Formula; Space group; System; Theory; Remark; Result; experimental value
Ag5CsTe3; No. 136; structure relaxed with r2SCAN+rVV10; HSE06 with spin-orbit coupling; -; calculated smallest direct band-gap energy E_g,dir 0.38 eV; -
chalcostibite CuSbS2; Pnma; -; r2SCAN+D4; -; calculated smallest direct band-gap energy E_g,dir 1.05 eV; smallest direct gap 1.6 eV (300 K, optical absorption)
AsRb3S11Ta2; No. 9; -; DFT (LDA); -; enthalpy of formation -0.90 eV atom⁻¹; -
zinc-blende mercury telluride; -; -; r2SCAN+D3; -; "G (polycrystalline average) 13.6 GPa; Young's modulus of a randomly oriented polycrystal 36.8 GPa; ν (polycrystalline) 0.356; single-crystal elastic constant C11 52.4 GPa; single-crystal elastic constant C12 37.6 GPa; single-crystal elastic constant C13 37.6 GPa"; shear modulus 14.7 GPa, Young's modulus 39.4 GPa (290 K, Hill average from single-crystal stiffnesses), Poisson's ratio 0.344 (isotropic average of measured elastic constants), C11 53.61 GPa (sphalerite, 300 K), C12 36.6 GPa (cubic)
K2SiO3; P21/c; -; vdW-DF2; -; "unit-cell edge length a 6.359 Å; b lattice parameter 12.946 Å; c-axis length 15.991 Å; angle β between lattice vectors a and c 107.40 °"; -
CsCl-type TlBr; Pm-3m; -; DFT-PBE; -; "highest phonon frequency as q → 0 including the nonanalytic term 99.3 cm^-1; LO(Γ) frequency 99.3 cm^-1"; zone-centre LO phonon 101 cm⁻¹ (infrared reflectivity oscillator fit)
1T-platinum disulfide; No. 164; -; r2SCAN+rVV10, corrected for spin-orbit coupling; -; enthalpy of formation -0.45 eV atom⁻¹; formation enthalpy -26 kcal/mol (298 K)
alpha-sodium metavanadate; -; -; DFT-PBEsol; -; calculated smallest direct band-gap energy E_g,dir 3.28 eV; band gap 3.1 eV (powder, 295 K, diffuse reflectance)
TiAu2; I4/mmm; -; revPBE; in its own antiferromagnetic order; net spin moment 0.00 μB per atom; -
sodium chloride; -; -; B3LYP; -; "G (polycrystalline average) 14.7 GPa; Young's modulus of a randomly oriented polycrystal 36.7 GPa; ν (polycrystalline) 0.246; single-crystal elastic constant C11 46.8 GPa; single-crystal elastic constant C12 12.7 GPa; single-crystal elastic constant C13 12.7 GPa"; shear modulus 14.7 GPa, Young's modulus 39 GPa (rock salt, approximate value), Poisson's ratio 0.256 (300 K, isotropic, derived from measured elastic moduli), C11 48.6 GPa (NaCl type, single crystal), C12 12.9 GPa (rock salt, single crystal, bending and torsion)
cesium tetrachlorocuprate; No. 62; -; hybrid DFT (HSE06); -; Cu spin magnetic moment m_s 0.68 Bohr magnetons; -
iseite (Mn2Mo3O8); -; -; DFT-PBE; -; calculated smallest direct band-gap energy E_g,dir 0.82 eV; -
SrSeO4; P21/c; -; hybrid DFT (HSE06); -; "unit-cell edge length a 6.908 Å; b lattice parameter 7.399 Å; c-axis length 8.672 Å; angle β between lattice vectors a and c 126.67 °"; b = 7.34 Å (single crystal, single-crystal X-ray diffraction, on the paper's own axes)
GdRh2Si2; I4/mmm; -; r2SCAN0; -; enthalpy of formation -1.38 eV atom⁻¹; -
C15 GdIr2; -; -; DFT (r2SCAN); -; Gd spin magnetic moment m_s 7.10 Bohr magnetons; -
zabuyelite (lithium carbonate); -; -; RPBE; of the electrons alone, at long wavelengths; "refractive index n 1.52; optical anisotropy Δn 0.160"; refractive index 1.43 (monoclinic, at 589 nm, lower of two listed values)
AuLaSb2; No. 129; -; BLYP; -; "unit-cell edge length a 4.578 Å; c-axis length 10.951 Å"; a = 4.436, c = 10.432 Å (diffraction)
ThRh3; Pm-3m; -; hybrid DFT (HSE06); -; net spin moment 0.00 μB per atom; -
rubidium hexafluorozirconate; No. 164; -; DFT (r2SCAN); the highest of several in any direction; LO(Γ) frequency 582 cm^-1; -
Ge3NaP3; No. 26; -; r2SCAN+rVV10; -; "unit-cell edge length a 3.618 Å; b lattice parameter 8.320 Å; c-axis length 10.356 Å"; a = 3.628, b = 8.407, c = 10.332 Å (93 K, diffraction, on the paper's own axes)
AgAlTe2; I-42d; -; DFT-PBE; -; c-axis length 12.233 Å; a = 6.309, c = 11.85 Å (chalcopyrite, 298 K)
chalcopyrite zinc silicon phosphide; -; -; B3LYP; -; "single-crystal elastic constant C33 137 GPa; single-crystal elastic constant C44 74.5 GPa; single-crystal elastic constant C66 71.2 GPa"; -
zinc-blende magnesium sulfide; -; -; LAK; -; enthalpy of formation -1.67 eV atom⁻¹; MgS (rock-salt, Fm-3m): formation enthalpy -351 kJ/mol (298 K)
defect chalcopyrite cadmium thiogallate; No. 82; -; SCAN; -; atomic volume 22.7 Å³/atom; volume 22.37 Å³/atom (diffraction)
lacunar spinel GaS8V4; No. 216; -; BLYP; -; atomic volume 19.0 Å³/atom; volume 17.34 Å³/atom (diffraction)
NaBH4; P42/nmc; -; r2SCAN+D3; -; bulk modulus B 24 GPa; bulk modulus 22.2 GPa (tetragonal)
BaIn2La2Se7; No. 55; -; DFT-PBE; -; calculated smallest direct band-gap energy E_g,dir 0.75 eV; -
Ge3V5; No. 140; -; DFT (LDA); -; net spin moment 0.00 μB per atom; -
TiCoSn; F-43m; -; DFT-PBEsol; -; enthalpy of formation -0.36 eV atom⁻¹; -
filled skutterudite Fe4LaSb12; -; -; DFT-PBEsol; -; "longitudinal wave velocity v_l 4.73 km/s; shear wave velocity 2.76 km/s; T_Debye 324 K"; longitudinal speed of sound 4.6 km/s (skutterudite, 298 K, 99% dense), transverse speed of sound 2.71 km/s (skutterudite, 298 K, 99% dense), Debye temperature 305 K
CInZr2 MAX phase; No. 194; -; r2SCAN0; -; enthalpy of formation -0.91 eV atom⁻¹; -
Heusler HfRu2Sn; -; -; PBE+D3; -; atomic volume 16.3 Å³/atom; -